Computed values

| Crystal | Space group | Case | Functional | Result | measured |
|---|---|---|---|---|---|
| tetragonal Ba$_{2}$Pt$_{4}$SnSb$_{3}$ | P$\bar{4}$m2 | - | r²SCAN | average Bader charge of Ba 1.31 e; average Bader charge of Pt -1.02 e; average Bader charge of Sn 0.54 e; average Bader charge of Sb 0.31 e | - |
| monoclinic InCr$_{5}$Se$_{8}$ | Cm | - | r²SCAN | electron effective mass along the b axis 0.98 m0; electron effective mass at 19° from the normal to the bc plane 1.3 m0; electron effective mass m$_{e}$* at 19° from c 2.9 m0 | - |
| hexagonal Zr$_{3}$CoNiAuAl$_{3}$ | P$\bar{6}$ | - | r²SCAN | volume per atom 16.7 Å^3/atom | - |
| tetragonal La$_{9}$YSn$_{2}$ | P4/mmm | 119Sn Mössbauer resonance | r²SCAN | isomeric shift of Sn referred to CaSnO$_{3}$ or SnO$_{2}$ 1.79 mm/s; QS(Sn) -0.17 mm/s; zz component of the Sn electric-field-gradient tensor in its principal axis system 2.03 ×10²¹ V/m²; tin electric field gradient (EFG) asymmetry parameter 0.00 | - |
| orthorhombic Hf$_{2}$Co$_{3}$ | Cmce | - | r²SCAN | product of resistivity and electron mean free path along the least favourable axis 30.2 ×10⁻¹⁶ Ω m² | - |
| antiperovskite Lu$_{3}$InN | - | - | r²SCAN | volume per atom 20.2 Å^3/atom | volume = 20.39 Å³/atom (diffraction) |
| orthorhombic In$_{2}$S$_{3}$ | Pbam | - | r²SCAN+rVV10 | volume per atom 23.9 Å^3/atom | In2S3 (R-3c): volume = 21.83 Å³/atom (diffraction) |
| hexagonal InNbS$_{2}$ | P$\bar{6}$m2 | - | r²SCAN | imaginary part of the interband dielectric function at 0.5 eV 20; imaginary part of the interband dielectric function at 0.75 eV 23; imaginary part of the interband dielectric function at 1 eV 19; imaginary part of the interband dielectric function at 1.25 eV 16; imaginary part of the interband dielectric function at 1.5 eV 9.5; imaginary part of the interband dielectric function at 2 eV 9.4 | - |
| triclinic Ca$_{3}$SiO$_{4}$Br$_{2}$ | P$\bar{1}$ | - | r²SCAN shifted to the HSE06 gap | zero-frequency electronic refractive index 1.78; ε$_{inf}$ 3.16; index of refraction at 589 nm 1.80; static electronic birefringence 0.020; Δn at 589 nm 0.021; Abbe's number 42 | - |
| Ca2Ni3ZnSi4 | P-4m2 | - | r²SCAN | absolute value of the nuclear quadrupole coupling constant of zinc 1.82 MHz; highest Zn NQR frequency 0.546 MHz | - |
| tetragonal Ac$_{3}$CrN$_{5}$ | I4/mcm | - | r²SCAN shifted to the HSE06 gap | theoretical onset–gap separation (E$_{onset}$ − E$_{gap}$) 0.68 eV; direct optical absorption onset E$_{onset}$ at 10 μm⁻¹ 2.56 eV; 589 nm absorption coefficient due to k-conserving transitions 5.3 per μm; ideal solar cell efficiency η (thickness L = 0.5 μm, direct absorption) 20.0 % | - |
| rhombohedral RhIr(BO$_{3}$)$_{2}$ | R$\bar{3}$ | - | r²SCAN | zz component of the O electric-field-gradient tensor in its principal axis system -12.1 ×10²¹ V/m²; oxygen electric field gradient (EFG) asymmetry parameter 0.15; absolute value of the nuclear quadrupole coupling constant of oxygen 7.47 MHz; highest O NQR frequency 2.23 MHz | - |
| orthorhombic HfZr$_{2}$N$_{4}$ | Cmcm | - | r²SCAN | second-order elastic constant C$_{44}$ 151 GPa; second-order elastic constant C$_{55}$ 56.1 GPa; second-order elastic constant C$_{66}$ 109 GPa | - |
| orthorhombic Rh$_{2}$Pd$_{2}$Pt | Cmcm | - | r²SCAN | imaginary part of the interband dielectric function at 3 eV 12; imaginary part of the interband dielectric function at 5 eV 4.1 | - |
| monoclinic Sr$_{8}$Ga$_{2}$Sn | C2/m | - | r²SCAN | Ga atomic magnetic moment μ(Ga) -0.08 μ_B; Sn atomic magnetic moment μ(Sn) -0.09 μ_B | - |
| tetragonal MgHg$_{2}$Cd$_{2}$Se$_{5}$ | I$\bar{4}$m2 | - | HSE06 | theoretical lowest direct bandgap 0.97 eV; theoretical band gap with SOC 0.86 eV; theoretical lowest direct energy gap with spin–orbit effects 0.86 eV | - |